| compound | space group | system | theory | remark | average volume per atom [Å3/atom] | experiment |
|---|---|---|---|---|---|---|
| cadmium tin zinc oxide (CdSnZnO₃) | P4mm, tetragonal | - | LDA | - | 14.1 | - |
| elemental silver | Fm3̄m, cubic | - | GGA-PBEsol | doubtful | 16.6 | volume = 17.05 Å³/atom (293 K, diffraction) |
| Ag₂CdPb intermetallic | F4̄3m, cubic | - | GGA-PBEsol | - | 20.8 | - |
| cubic HgCsCl₃ | - | - | PBE+D3 | - | 30.9 | volume = 32.20 Å³/atom (diffraction) |
| Ce₄AuPdCu₂ intermetallic | Pmmm, orthorhombic | at a pressure of 4 GPa | GGA-PBE | - | 20.4 | - |
| cobalt zinc chromium oxide (CoZnCr₄O₈) | F4̄3m, cubic | - | GGA-PBEsol | - | 10.2 | - |
| AlBNAs | P6̄m2, hexagonal | - | vdW-DF-C09 | - | 15.1 | - |
| scandium iron oxide (Sc₃Fe₂O₇) | Cm, monoclinic | - | PBE+U | - | 11.9 | - |
| Ag₃Cu₃Sn₂ intermetallic | Pm, monoclinic | (001) plane strained biaxially by +3% | PET-OMAD-S (machine-learned potential) | - | 16.5 | - |
| hafnium titanium vanadium oxide (HfTiV₂O₈) | P2, monoclinic | - | CHGNet 0.3.0 (machine-learned potential) | - | 12.3 | - |
| TaRuIrCo intermetallic | Pmmm, orthorhombic | - | GGA-PBE | - | 14.0 | - |
| B₂NP | P6̄m2, hexagonal | - | rev-vdW-DF2 | - | 12.3 | - |